Calculated properties

formula	space group	system	observed	functional	remark	result
Mg2HgZn2Se5	R3m	(11-20) surface, 6.2 Å film	-	DFT-HSE06	-	average nearest-neighbour interatomic distance 2.481 Å; z_max − z_min of the slab's atomic positions 4.799 Å; minimum interatomic distance 2.388 Å
YIrGe (010) surface	Pnma	8.5 Å thick film	-	DFT-PBEsol	-	surface formation energy 1.7 J/m²
HfVS2Se2	C2/m	freestanding sheet, 1 ML	-	rVV10	-	DOS within ~0.2 eV of E_F 0.435 states/eV per atom; degree of spin polarisation around E_F 84.19 %; maximum spin magnetic moment on a single atom 1.160 μ_B
Cs2ThH2S4 (110) surface	P-1	13.1 Å thick film	-	HSE12s	-	calculated energy band gap 3.6 eV
Pt2CuZn	R-3m	-	-	DFT-PBEsol	without LO-TO splitting	maximum zone-center phonon frequency (no LO-TO splitting) 241 cm^-1
scandium monogermanide	C2/c	substitutional Sn on the Ge site, 1 in every 14 substituted	-	DFT-r2SCAN	-	DOS within ~0.4 eV of E_F 0.480 states/eV per atom
SrScSn (100) surface	P4/nmm	11.9 Å thick film	-	DFT-PBEsol	-	E_vac − E_F 3.3 eV
SrRh6As4	P-6m2	-	a = 7.214, c = 3.823 Å (diffraction)	DFT-r2SCAN	-	lattice constant a 7.247 Å; c 3.831 Å
Ti2Nb2CN3 (110) surface	P4/mmm	10.8 Å thick film	-	HISS	doubtful: it includes the strain energy of another functional's geometry	surface formation energy 1.4 J/m²
O1-nickel dioxide	-	substitutional Br on the O site, with 16.7% bromine	-	PBEsol+DMFT	-	largest paramagnetic-state d-shell local moment at long times 0.327 μ_B; largest instantaneous d-shell moment m_inst 1.249 μ_B
Cd3Zn4Se7	R3	substitutional Cu on the Cd site, 1 in every 6 substituted	-	r²SCAN+D4	doubtful: the moment doesn't fit the electron count, so bands are partly filled on this k-mesh	net μ_spin per cell 0.798 μ_B; maximum spin magnetic moment on a single atom 0.281 μ_B
AuGaTe2	P1	neutral Au on the Ga site (next to 1 Au and 4 Te), 32-atom host supercell, chemical potentials taken from the elemental phases	-	r²SCAN+D3(BJ)	-	formation enthalpy 1.4 eV
SrCaSi (110) surface	F-43m	7.8 Å thick film	-	DFT-r2SCAN	-	calculated minimum vertical band gap 0.417 eV
Sc4Se3S3	C2/m	-	-	HSE06+D3	-	calculated energy band gap 2.2 eV
CaY2O4	Cmcm	-	-	DFT (LDA)	-	electron effective mass 0.81 m0
MgSc2Pd4Sn	R-3m	neutral Sn vacancy, 32-atom host supercell, chemical potentials taken from the elemental phases	-	GAM	doubtful: it includes the strain energy of another functional's geometry	formation enthalpy 3.2 eV
TiNiSi2	-	slab cut parallel to the (100) plane, ca. 11 Å thick, in the ordered crystal's own setting, outermost Ti sites occupied by Hf	-	DFT-r2SCAN	-	DOS within ~0.2 eV of E_F 0.630 states/eV per atom
Pd6Ge2Sb (10-10) surface	P-62m	6.2 Å thick film	-	DFT-r2SCAN	-	average nearest-neighbour interatomic distance 2.519 Å; z_max − z_min of the slab's atomic positions 4.367 Å; minimum interatomic distance 2.460 Å
HfTiV2Se8	C2/m	-	-	vdW-DF-cx	doubtful: it includes the strain energy of another functional's geometry	formation enthalpy -1.0 eV per atom
Ga4AlSb5 (100) surface	I-4m2	8.7 Å thick film	-	DFT (LDA)	-	ionization energy 4.8 eV
BaNbAs	P4/nmm	neutral As vacancy, 48-atom host supercell	-	r²SCAN+SOC	-	DOS within ~0.4 eV of E_F 0.477 states/eV per atom
Sc4GeS2	P21/m	neutral Sc vacancy (next to 2 Ge, 3 S and 1 Sc), 28-atom cell, from the pure elements	-	DFT-PBEsol	-	formation enthalpy 2.4 eV
BiIn3Te6	P21/m	sheet, 2 layers	-	HSE06+D3(BJ)	-	calculated minimum vertical band gap 0.824 eV
RbBeI3	C2/m	-	-	DFT-r2SCAN	-	electron effective mass 0.32 m0
Fe3Co4	R-3m	neutral Fe vacancy (next to 7 Co and 1 Fe), 28-atom cell	-	DFT-PBEsol	-	DOS within ~0.4 eV of E_F 0.863 states/eV per atom; degree of spin polarisation around E_F -54.62 %; net μ_spin per cell 56.29 μ_B; maximum spin magnetic moment on a single atom 2.742 μ_B
Be3ZnTe3S	R3m	-	-	PET-MAD-S 1.6 (machine-learned potential)	-	volume 22 Å3/atom
UCuGa (11-20) surface	P63/mmc	4.6 Å thick film	-	DFT-r2SCAN	-	DOS within ~0.2 eV of E_F 0.968 states/eV per atom; degree of spin polarisation around E_F 47.84 %; maximum spin magnetic moment on a single atom 2.547 μ_B
Ba2InGa3Ge4	P-4m2	-	-	DFT-HSE06	-	DOS within ~0.4 eV of E_F 0.267 states/eV per atom
Mg4MnNi7	Cmm2	close dopant pair	-	MS1	doubtful	degree of spin polarisation around E_F 1.63 %; net μ_spin per cell 8.667 μ_B
Pt2NiAg	-	slab cut parallel to the (11-20) plane, approx. thickness 8 Å, Zn instead of the outermost Ag	-	DFT-r2SCAN	-	DOS within ~0.2 eV of E_F 0.704 states/eV per atom; degree of spin polarisation around E_F -48.50 %; maximum spin magnetic moment on a single atom 1.066 μ_B
L12 TiRh3	-	substitutional Cr on the Ti site, 1 in every 8 substituted	-	SevenNet-0 (machine-learned potential)	-	substitution energy 2.1 eV
Sc2Pt2Ga3Al	Cm	-	-	BEEF-vdW	-	DOS within ~0.4 eV of E_F 0.406 states/eV per atom